{"compound": "dreyerite (bismuth vanadate)", "system": "+2.4% uniaxial strain along [110]", "method": "PBE", "atomic volume [Å3/atom]": 14.8, "measured": "unstrained BiVO4 (I41/amd): volume 14.63 Å³/atom (diffraction)"}
{"compound": "NbSSe", "system": "free-standing 2D crystal, -0.75% biaxial strain in its plane", "method": "PET-OMAD-S (machine-learned potential)", "minimum optical phonon frequency ω_min at the Γ point (imaginary modes negative) [cm⁻¹]": 157.9}